Computed values

We ran DFT (r2SCAN) on Pr2YPt2 (R-3) and found that its atomic volume is 26.1 A^3/atom. When a 20 µm thick 2H-GaP layer with a doping concentration of 4 × 10¹⁵ cm⁻³ is calculated with DFT (PBEsol), the energy of formation from the binary constituents is 5.8 meV per atom. We ran DFT (r2SCAN) on Ba2LuIn3O8 (Pmc2_1, No. 26) and found that its net spin moment is 0.00 μB per atom. We ran r2SCAN+rVV10 on KSmSe2 (R-3m, No. 166) and found that its atomic volume is 29.8 A^3/atom. When KTiS2 (R-3m, No. 166) is calculated with DFT (PBE), the net spin moment is 0.00 μB per atom. When Ca3PBr3 (Pm-3m, No. 221) is calculated with DFT (r2SCAN), the E_form is -2.04 eV atom⁻¹. When ZrPtGe (Pnma, No. 62) (compare: structure) is calculated with PBEsol against the same structure, the PBEsol total energy minus that of the lower structure in the attempt's report is -30 meV per atom. When a (110) slab of Tl2Ta2O7 (Fd-3m, No. 227) is calculated with DFT (r2SCAN), the surface energy σ is 0.92 J/m2. We ran DFT (r2SCAN) on cupric molybdate-III and found that its E_form is -1.65 eV atom⁻¹. In the lab, it shows a formation enthalpy of -225 kcal/mol (298 K). We ran r2SCAN+rVV10 on ThO2 (thorium oxide) (Fm-3m, No. 225) and found that its E_form is -4.25 eV atom⁻¹. In the lab, it shows a formation enthalpy of -1226.4 kJ/mol (fluorite, 298 K, combustion calorimetry). When CeRh3 (Pm-3m, No. 221) is calculated with DFT (r2SCAN), the atomic volume is 16.4 A^3/atom. Experiment gives it a volume of 16.28 Å³/atom (diffraction). We ran VASP (PBEsol) on Si with 2×10¹³ cm⁻³ Al at +0.4% strain (remark: the next with an even envelope) and found that its energy separation to the next level is 27.0 meV. When Sc/(AlN)_14/GaN (ε = −1.4%, In in channel layer 4) is calculated with DFT (PBEsol) (remark: planes in order from the GaN), the sheet density is 40.2 10¹²/cm², the barrier height (mean) is 1.38 eV, the smallest buckling of any nitride plane is 0.58 Å, the depth of the two-dimensional electron gas is 7.57 Å and the subband level spacing ΔE_sub is 1.05 eV. We ran r2SCAN+rVV10 on PtW6Mo12Se36 (P3m1, No. 156) and found that its atomic volume is 20.8 A^3/atom. We ran hybrid DFT (HSE06) on Ag2HgO2 (P4_32_12, No. 96) and found that its calculated minimum direct energy gap is 1.39 eV. We ran DFT (r2SCAN) on YTaON2 (Cmcm) and found that its E_form is -2.17 eV atom⁻¹. When YRhGa (Pnma, No. 62) is calculated with DFT (PBE), the atomic volume is 19.2 A^3/atom. We ran r2SCAN+rVV10 on Ga2SnS5 (Imm2) and found that its E_form is -0.66 eV atom⁻¹. We ran r2SCAN+rVV10 on TlOCl (Pmmn) and found that its E_form is -0.89 eV atom⁻¹. When Cd2SCl2 (I-42d) (ion: Cl, by: vacancy) is calculated with the learned potential PET-MAD (on structures that it relaxed and DFT didn't), the MLIP energy barrier for chlorine migration via the vacancy mechanism is 0.24 eV. When ThIrSi (P4/nmm, No. 129) is calculated with DFT (PBE), the E_form is -0.88 eV atom⁻¹. We ran DFT (r2SCAN) on Ra5Nb2O10 (C2, No. 5) and found that its ρ is 8.09 g cm⁻³, its energy relative to competing phases is 30 meV per atom and its cohesive energy E_c is 5.82 eV atom⁻¹. When SiC: 4H-SiC with 2 N and 1 H added, and 3 C removed, in charge state +1, structure dc351b is calculated with our DFT code (PBEsol), the energy relative to the starting structure is -0.02 eV. We ran DFT (r2SCAN) on NiAs-type PtSn (P63/mmc) and found that its E_form is -0.61 eV atom⁻¹. Experimentally, PtSn (P63/mmc) has a formation enthalpy of -117 kJ/mol, or -0.607 eV/atom (NiAs type, 298 K). When Bi2Si3O6(BO3)2 (I213) is calculated with DFT (r2SCAN), the net spin moment is 0.00 μB per atom. When the (001) surface of Ge2OS (P21) is calculated with r2SCAN+rVV10, the ionisation potential from a semi-local functional is 5.13 eV and the electron affinity (semilocal DFT) is 3.27 eV. We ran r2SCAN+rVV10 on Th3BS (P3m1) and found that its atomic volume is 25.5 A^3/atom. We ran DFT (PBE) on a (001) slab of KCaAl6Si2 (P4/mmm, No. 123) (alternative termination) and found that its surface energy σ is 0.43 J/m2. We ran RPBE on a (112) slab of LaGeSi (I4_1md, No. 109) and found that its DFT-RPBE adsorption energy E_ads of N is -0.76 eV. We ran DFT (r2SCAN) on TiAsSeS (P-3m1, No. 164) and found that its atomic volume is 22.9 A^3/atom. We ran DFT (r2SCAN) on K2Na2Mg3H10 (I4/mmm, No. 139) and found that its ρ is 1.60 g cm⁻³, its energy relative to competing phases is 10 meV per atom and its cohesive energy E_c is 2.23 eV atom⁻¹. When the Si-terminated 3C-SiC(111) surface with 2/3 ML H and 1/3 ML SH is calculated with our DFT code (LDA), the grafting energy is -0.186 eV per site and the IE is 6.18 eV.